DFT results

Compound & Space group & Case & experimental value & Theory & Remark & Result \\
\hline
MnAl$_{2}$Ge & Cmcm & - & - & PET-OMat-S (machine-learned potential) & - & volume 14.8 Å3/atom \\
C$_{10}$H$_{10}$Br$_{4}$N$_{2}$Zn & P2$_{1}$/c & at the lattice parameters of C$_{10}$H$_{10}$Cl$_{4}$N$_{2}$Zn & - & HSE06+D3(BJ) & - & calculated minimum direct band gap 2.909 eV \\
fcc Ar & Fm-3m & - & bulk modulus 2.83 GPa (solid) & rVV10 & - & bulk modulus B 5 GPa \\
cubic CaSiO3 perovskite & Pm-3m & -3% uniaxial strain along [001] & unstrained CaSiO3 (P-1): volume 13.26 Å³/atom (diffraction) & PET-OMat-S (machine-learned potential) & - & volume 9.3 Å3/atom \\
YCrFeCoC & Pmmm & -4.5% biaxial strain in (001), no Poisson relaxation & - & optPBE-vdW & - & N(E) within ~0.2 eV of E$_{F}$ 0.747 states/eV per atom; spin polarisation in the vicinity of the Fermi level -19.60 %; largest single-site spin moment (m$_{max}$) 1.093 Bohr magnetons \\
MgCeCu$_{2}$ & P6$_{3}$/mmc & - & - & DFT (PBEsol) & - & volume 18.6 Å3/atom \\
Li$_{5}$HCl$_{4}$ & I4/mmm & - & - & hybrid DFT (HSE06) & - & calculated bandgap energy 5.89 eV \\
CaMg2CrSe4 & Fmmm & - & - & hybrid DFT (HSE06) & not the ground state & mass density 4.370 g/cc; average distance from each atom to its closest neighbor 2.671 angstrom; length of lattice vector a 5.645 angstrom; unit-cell edge length c 10.89 angstrom; mean Cr-site bond distance (CN = 6) 2.732 angstrom \\
FeCo$_{3}$Ni & P2$_{1}$/m & - & - & MACE-MPA-0 (machine-learned potential) & - & wavenumber of the lowest-lying optical phonon at the Brillouin zone centre (negative if imaginary) 144.2 cm-1 \\
alpha-BaCu$_{2}$Se$_{2}$ & - & biaxially strained by +3% in the (001) plane & unstrained BaCu2Se2 (Pnma): volume 21.78 Å³/atom (diffraction) & DFT (r2SCAN) & - & volume 22.5 Å3/atom \\
Sr$_{3}$Sc$_{2}$O$_{6}$ & I4/mmm & - & - & rigid-ion Morse (force field) & - & volume 15.5 Å3/atom \\
Ni$_{9}$InSn$_{2}$ & P$\bar{6}$m2 & - & - & PET-OMat-S (machine-learned potential) & - & volume 14.1 Å3/atom \\
TiAu$_{2}$Ga & P4/mmm & - & - & DFT (r2SCAN) & - & heat of formation -0.30 eV/atom \\
ReSTe & F$\bar{4}$3m & biaxially strained by +3% in the (111) plane & - & DFT (PBEsol) & - & calculated bandgap energy 0.00 eV \\
MnRh$_{2}$Ga & I4/mmm & - & - & MACE-MPA-0 (machine-learned potential) & - & volume 14.0 Å3/atom \\
BaMgBiTaO$_{6}$ & F$\bar{4}$3m & - & - & BEEF-vdW & - & wavenumber of the lowest-lying optical phonon at the Brillouin zone centre (negative if imaginary) -245.7 cm-1 \\